GaRb2O2F in Pna2_1, No. 33 by r2SCAN -> magnetization M 0.00 μ_B/atom
SnTaTi6O in Pmn2_1, No. 31 by r2SCAN -> magnetization M 0.00 μ_B/atom
LaCuAs2 in P4/nmm, (111) surface by r²SCAN+rVV10 -> work function φ 3.88 eV
MgBaCs2H6 in Fm-3m, No. 225 by an estimate of Ce³⁺'s light (r²SCAN+U ΔSCF and a learned potential's force constants, scaled to measurement) -> estimated photon energy of 5d → 4f emission from trivalent cerium 2.19 eV